Calculated properties

| formula | space group | case | theory | remark | result | experimental value |
|---|---|---|---|---|---|---|
| 2H-WSe2 | P63/mmc | at 2 GPa | GFN1-xTB (tight binding) | - | volume per atom 18 Å³/atom | WSe2 (P63/mmc) at ambient pressure: volume = 20.15 Å³/atom (diffraction) |
| Ho2Co3C6 (holmium cobalt carbide) | Cmmm, no. 65 | - | PBE | - | ΔHf 0.2 eV atom⁻¹ | - |
| Mg4Te3Se | P-43m, no. 215 | - | PBE0 | - | calculated smallest direct gap 3.654 eV | - |
| ScGaN2 | P3m1 | - | PBEsol | - | C33 217.1 GPa; C44 54.56 GPa; Poisson's ratio (Voigt–Reuss–Hill average) 0.331; longitudinal wave speed cL in a polycrystal 7.209 km s⁻¹; S-wave velocity of the polycrystalline material 3.627 km s⁻¹; Debye temperature derived from elastic moduli 518.3 K | - |
| ScBa2Cu3O7 (scandium barium copper oxide) | Pmmm, no. 47 | at 8 gigapascals | r2SCAN | - | electronic density of states near the Fermi level (within about 0.4 eV) 0.209 states/eV per atom | - |
| intermetallic ScFe5 | P6/mmm, no. 191 | at 6 gigapascals | r2SCAN | - | total magnetic moment per atom 1.9 μ_B/atom | - |
| HfGeO4 | Pmmn, no. 59 | - | PBE | - | electron effective mass m* 0.36 m_0 | - |
| Ti3NiSi4 | Pm | -1.5% uniaxial strain along [001] | PBE | - | volume per atom 14 Å³/atom | - |
| spinel Cr2CdS4 | Fd-3m, no. 227 | -0.5% (001) biaxial strain | PET-OMat-S (machine-learned potential) | without LO-TO splitting | top zone-centre optical mode 372 1/cm | unstrained Cr2CdS4 (cubic spinel, Fd-3m): highest zone-centre phonon = 396 cm⁻¹ (single crystal, Raman scattering) |
| TaP | P-62m | - | SevenNet-0 (machine-learned potential) | doubtful: it relaxed to a cell whose proportions differ from the given one's by over 8% | volume per atom 17 Å³/atom | - |
| Zr4Fe6AlSb (zirconium iron aluminum antimonide) | P-3m1, no. 164 | spin-polarized, FM | WC | - | electronic density of states near the Fermi level (within about 0.4 eV) 0.697 states/eV per atom; electron spin polarization in an energy window around EF -8.55 %; highest spin magnetic moment among all atomic sites 1.604 μ_B | - |
| RuMoN2 (ruthenium molybdenum nitride) | P-6m2, no. 187 | with the lattice vectors of TiMoN2 | TPSS | - | electronic density of states near the Fermi level (within about 0.2 eV) 0.807 states/eV per atom; avg. Fermi velocity vF 3.275 10⁵ m/s | - |
| intermetallic CoNiAl | F-43m, no. 216 | - | SevenNet-0 (machine-learned potential) | - | bulk modulus 144 GPa | - |
| Y2SbVO7 | Imma, no. 74 | - | PBE+U | - | ΔHf -3.1 eV atom⁻¹ | - |
| Lu4Ti3O12 | R-3 | at 4 GPa | r2SCAN | - | unit-cell parameter a 5.360 Å; lattice parameter c 24.93 Å; crystal density 8.318 g/cm^3; ⟨dNN⟩ 1.981 Å; min. O–1NN distance 1.909 Å; longest O bond length in the first coordination shell 2.197 Å | - |
| La2PbSnO6 (lanthanum lead tin oxide) | R-3, no. 148 | - | PBE | - | orientationally averaged effective hole mass (harmonic average) 1.758 m_0 | - |